Calculated properties

HfWTi2Si4 [Pm] | DFT (PBEsol) | shortest Hf–neighbor distance in the first coordination shell: 2.605 Å | largest Hf–ligand distance in the first coordination shell: 2.781 Å
shandite-type Ni3Sn2S2, under 20 GPa pressure | LAK | DOS near EF (about ±0.2 eV): 0.347 states/eV per atom
CeLaTa2Se2 [P4mm] | DFT (r2SCAN) | DOS near EF (about ±0.2 eV): 1.197 states/eV per atom
Ti2TaCo3 [Cm] | WC | DOS near EF (about ±0.4 eV): 0.993 states/eV per atom
Si2GeSn [P3m1], (0001) biaxial strain, ε = -1.5% | DFT (PBEsol) | mean atomic volume: 23.2 Å3/atom
In3Ga2AlAs6 [P3m1] | DFT (PBE) | formation energy per atom: -0.28 eV atom⁻¹
LaAg2 [P6/mmm] | DFT (r2SCAN) | DOS near EF (about ±0.2 eV): 0.798 states/eV per atom | mean carrier speed at the Fermi energy: 4.605 10⁵ m/s
FeSeS [Pmn2_1], (100) biaxial strain, ε = -1.2% | PET-OMAD-S (machine-learned potential) | mean atomic volume: 14.2 Å3/atom
Fe2CoNi [R-3m] | SevenNet-0 (machine-learned potential) (remark: without LO-TO splitting) | highest phonon wavenumber at q = 0 (without LO–TO splitting): 300 cm^-1
orthorhombic CaCl2 [Pnnm] | GW (G₀W₀@PBE) | calculated energy band gap: 8.46 eV [expt.: band gap 10.5 eV (single crystal, XPS and quantum yield)]
TiSiN2O [P2_1] | DFT (PBE) | lowest ω_opt(Γ) (< 0 if imaginary): 149.0 cm^-1 | orientationally averaged electronic relative permittivity εr,∞: 4.806 | n_avg (long-wavelength limit, mean over directions): 2.192
SnSiGe2 [P3m1], uniaxially strained by +3.6% along [1-100] | GFN1-xTB (tight binding) | E_strained − E_unstrained: 5.897 meV/atom | uniaxial tensile stress (negative in compression): 2.191 GPa
CsMnI3 [P6_3/mmc], (0001) biaxial strain, ε = +3% | hybrid DFT (HSE06) | calculated lowest direct bandgap: 3.975 eV | largest atomic spin magnetic moment: 4.521 μB [expt.: unstrained CsMnI3 (P63/mmc): ordered moment 3.7 μB (powder, for Mn, neutron diffraction)]
nickeline (NiAs) [P6_3/mmc] | DFT (PBEsol) | lowest ω_opt(Γ) (< 0 if imaginary): 113.8 cm^-1
SrCaZr2O6 [I-42m] | DFT (PBEsol) | effective mass of electrons: 0.91 m0
Fe6InGe6 [P6/mmm] | DFT (PBE) | largest atomic spin magnetic moment: 1.940 μB